## CuF (space group Fm3̄m, #225)
LDA (VWN) results
calculated bandgap: 0.00 eV

## alpha-Si₃N₄ (space group P31c, #159)
HSE06@PBE results
calculated bandgap: 6.19 eV
measured: optical gap = 5.6 eV (powder, diffuse reflectance edge)

## NaCl-type TlBr, fixed TlCl cell
HSE results
calculated bandgap: 2.40 eV
measured: unstrained TlBr (Pm-3m): band gap = 2.63 eV (single crystal, luminescence excitation spectra)

## Zn₂Mg₂STe₃ (space group Pm, #6), +0.8% (001) biaxial strain
HSE06@PBE results
calculated bandgap: 1.38 eV

## HfLaNO₂ (space group Pmma, #51), at 6 GPa
GGA-PBE results
calculated bandgap: 1.23 eV
measured: HfLaNO2 (Pnma) at ambient pressure: band gap = 3.35 eV

## MgCo6Ge3Si3 (space group P-6m2), +1.2% biaxial strain in the (0001) plane
GGA-PBE results
calculated bandgap: 0.00 eV

## layered CoLiO₂ (space group R3̄m, #166), uniaxial strain ∥ [0001]: +4.5%
r²SCANh results
calculated bandgap: 3.30 eV

## TaNb2AsO10 (space group Pm), -3% uniaxial strain along [010], other dimensions held
HSE results
calculated bandgap: 2.01 eV

## sinoite (Si₂N₂O), uniaxial ε_[001] = +2%, ε⊥ = 0
HSE06@PBE results
calculated bandgap: 6.32 eV

## Hf₂CaBaO₆ (space group P4/mmm, #123)
HSE results
calculated bandgap: 5.20 eV

## Sb₂O₃ (space group Fdd2, #43), fixed Au₂O₃ cell
HSE03 results
calculated bandgap: 1.49 eV
measured: unstrained Sb2O3 (phase not stated): band gap = 4.2 eV

## TaNbAsP (space group Imm2), -3.6% biaxial strain in the (010) plane
r²SCAN results
calculated bandgap: 0.00 eV

## Au₂ClBr (space group I4₁md, #109), (001) biaxial strain, ε∥ = -3.6%, ε⊥ = 0
PBE0@PBE results
calculated bandgap: 3.30 eV

## TiZrPb₂O₆ (space group P4mm, #99)
vdW-DF-C09 results
calculated bandgap: 2.50 eV

## VTaSe₅ (space group Pm, #6), -1% (001) biaxial strain
DFT-LDA results
calculated bandgap: 0.23 eV

## ZrTi2VO8 (space group Cm)
r²SCAN+rVV10 results
calculated bandgap: 0.85 eV